DFT results

When ordered Fe3Si0.25Ge0.75 (space group Pm-3m) is calculated with DFT (PBEsol), the calculated band gap is 0.00 eV.
When mercury sulfide (HgS) (space group C2) is calculated with SCAN+rVV10, the calculated band gap is 1.40 eV. Measurements on HgS (P3121) find a band gap of 2.1 eV (red form).
We ran r2SCAN meta-GGA on Sc3Cu3SeS5 (space group P31m) and found that its calculated band gap is 1.06 eV.
When ordered SbBiSe1.5Te1.5 (space group Cm) is calculated with PBE0, the calculated band gap is 1.04 eV.
When a (001)-oriented film of WCr (~12 Å thick, outermost W replaced by Ta) is calculated with HSE06 hybrid DFT, the calculated band gap is 0.00 eV.
When a (110)-oriented film of RhNiAl2 (~12 Å thick, outermost Al replaced by Ga) is calculated with r2SCAN meta-GGA, the calculated band gap is 0.00 eV.
When a (001) slab of chromium antimony trisulfide (CrSbS3) (space group Pnma) (film thickness 18.8 Å) is calculated with mBEEF, the calculated band gap is 1.30 eV. In experiments on bulk CrSbS3 (Pnma), the band gap is 0.9 eV (resistivity against temperature).
When the (010) surface of Sr3Al2Si2 (space group Immm) (4.8 Å film) is calculated with DFT (PBEsol), the calculated band gap is 0.00 eV.
We ran HSE06 hybrid DFT on a (10-10) slab of Pb2SnS2Te (space group P-3m1) (film thickness 3.7 Å) (remark: doubtful: the cell's symmetry or starting geometry may have kept it from a lower structure) and found that its calculated band gap is 0.67 eV.
We ran HISS on BeHg2Te3 (space group Cmc21) and found that its calculated band gap is 1.52 eV.
When a (110) slab of fluorite-type radium fluoride (film thickness 4.5 Å) is calculated with TASK (remark: doubtful: the result may have an error that comes from the set-up or the analysis), the calculated band gap is 6.86 eV.
When a (010) slab of ordered Rb0.5K0.5C (space group Pnma) (film thickness 5.7 Å) is calculated with r2SCAN meta-GGA, the calculated band gap is 2.99 eV.
When the (11-20) surface of CuTiGe (space group P63mc) (4.1 Å film) is calculated with r2SCAN+SOC, the calculated band gap is 0.00 eV.
When a (101) slab of δ′-dititanium nitride (space group I41/amd) (film thickness 14.9 Å) is calculated with r2SCAN+rVV10, the calculated band gap is 0.00 eV.
When Sc3RhAu2 (space group P4/mmm) is calculated with HSE12s+SOC, the calculated band gap is 0.00 eV.
When dimanganese arsenide (Mn2As) (space group F-43m) is calculated with DFT-LDA (remark: doubtful), the calculated band gap is 0.00 eV.